Calculated properties

[r2SCAN] InN (space group P63/mmc): volume = 13.0 Å³ per atom; vs measured: InN (P63mc): volume = 15.39 Å³/atom (diffraction)